Calculated properties

revTPSS gives Nb4W2Si3Ge [Amm2] (remark: doubtful: it includes the strain energy of another functional's geometry) an E_mix (ref. Nb2WSi2 and Nb2WGe2, both P4/mbm) of 0.735 meV atom⁻¹. DFT (PBEsol) predicts that the neutral point defect V_Ag (site 2 of 3) in PtAg5 [P4/mmm] (supercell of 24 atoms, under platinum-rich conditions) has a defect formation energy of 1.0 eV. optPBE-vdW gives the (100) Ni7GaP2 surface [I4/mmm] (3.6 Å thick film) a density of states within about 0.2 eV of the Fermi energy of 0.925 states/eV per atom. r2SCAN meta-GGA predicts that a neutral Ti vacancy in TiNbC [R-3m] (24-atom cell, from the pure elements) has a defect formation energy of 4.3 eV. rev-vdW-DF2 gives Ti5NbAl2C4 [P3m1] a density of states within about 0.4 eV of the Fermi energy of 0.346 states/eV per atom. rVV10 predicts that Fe3GeTe2 (FGT) [P63/mmc] has a density of states within about 0.4 eV of the Fermi energy of 0.824 states/eV per atom, a spin polarization near the Fermi level of -21.46 % and a maximum local spin moment of 2.459 Bohr magnetons. Experiment gives Fe3GeTe2 (P63/mmc) an ordered moment of 1.625 μB (for Fe, saturation moment per Fe at 0 K). HSE06 hybrid DFT predicts that the (101) surface of SrNi2Ge2 [I4/mmm] (7.6 Å film) has an E_vac − E_F of 4.2 eV. HSE06 hybrid DFT predicts that the (101) MgTi2Ir2 surface [P4/mbm] (10.9 Å thick film) has an E_vac − E_F of 3.7 eV. HSE06 hybrid DFT gives the (001) Sc2Ti2Sn2N surface [I4/mmm] (7.4 Å thick film) (remark: doubtful: it includes the strain energy of another functional's geometry) a surface energy of 0.7 J m-2. rSCAN gives Sn substituting for Ge in Cr3Ge [Pm-3n] (1 in 8) a density of states within about 0.4 eV of the Fermi energy of 0.753 states/eV per atom. DFT (PBEsol) gives the neutral point defect C_i in TiIrGe [Pnma] (supercell size: 24 atoms) a density of states within about 0.4 eV of the Fermi energy of 0.607 states/eV per atom. SevenNet-0 (machine-learned potential) gives FeNi6 [Immm] an isotropic shear modulus μ (Hill approximation) of 64.79 GPa, a VRH-averaged elastic modulus E of 174.0 GPa, a Poisson's ratio from the Hill-averaged bulk and shear moduli of 0.343, a speed of sound (longitudinal, polycrystalline) of 5.509 km s⁻¹, a S-wave velocity of the polycrystalline material of 2.696 km s⁻¹ and a Debye temperature derived from elastic moduli of 407.1 K.